DFT results

According to TASK, CaZrO3 (P4/mbm) has a theoretical band gap of 4.60 eV.
According to DFT-HSE06, FeLaO₃ (Imma) (+0.8% biaxial strain in the (001) plane) has a magnetic moment of 1.00 μB per atom. As measured, unstrained FeLaO3 (orthorhombic perovskite, Pnma) has a saturation moment per atom of 0.0088 μB (single crystal, in a saturating field, weak ferromagnetic moment of canted antiferromagnet).
According to DFT (LDA), NiAs-type BaO (P63/mmc) (-2% biaxial strain in the (10-10) plane) (remark: doubtful) has a hole mass (harmonic mean over directions) of 0.859 m_e.
At the MS1 level, alpha-BW (I4₁/amd) shows a density of states within about 0.2 eV of the Fermi level of 0.291 states/eV per atom.
At the DFT-HSE06 level, AgPd₅Se (P4/mmm) shows a volume of 16.1 Å³ per atom.
At the DFT-HSE06 level, AlSbSi (P-3m1) (remark: doubtful) shows a theoretical smallest direct gap of 0.272 eV.
According to r²SCAN+D3(BJ)+SOC, Al₄CuIr₃La₂ (P-4m2) has a theoretical band gap of 0.00 eV.
According to DFT-PBEsol, BiCa₂NbO₆ (C2/m) (-3% uniaxial strain along [010], other dimensions held) has a hole mass (harmonic mean over directions) of 0.513 m_e, an energy relative to the unstrained cell of 9.193 meV/atom and a uniaxial stress, positive in tension of -6.805 GPa.
According to DFT-PBEsol, Al₄GeO₁₄Si₃ (R-3m) (on the lattice of Sc4Si3GeO14) has a median energy of the optical transitions of 10.15 eV.
At the DFT-PBEsol level, GeNbNi (Pnma) shows a density of states within about 0.4 eV of the Fermi level of 0.613 states/eV per atom.
According to DFT-r2SCAN, O₄PY (P6₂22) has a theoretical band gap of 5.20 eV. Experimentally, O4PY (I41/amd) has an optical gap of 8.55 eV (powder, 7 K, exciton peak in VUV luminescence excitation spectrum).
According to B3PW91, TeSe3O (P1) (+1.5% uniaxial strain along [010]) has a theoretical smallest direct gap of 2.351 eV.
At the HISS level, GeMoSi₂Ti₄ (Imm2) shows a theoretical band gap of 0.00 eV.
According to MACE-MPA-0 (machine-learned potential), SnMnO4 (P21/c) (remark: without LO-TO splitting) has a highest zone-center phonon of 673 cm⁻¹.
At the DFT-r2SCAN level, Ruddlesden–Popper Cr₃O₁₀Sr₄ (+0.8% biaxial strain in the (001) plane) (remark: not the ground state) shows a strain normal to the (001) plane of -1.815 %.
According to HISS, Ca₈Co (Fm-3m) has a longitudinal speed of sound in a polycrystal of 4.042 km/s, a transverse speed of sound in a polycrystal of 2.188 km/s and an elastic Debye temperature of 213.2 K.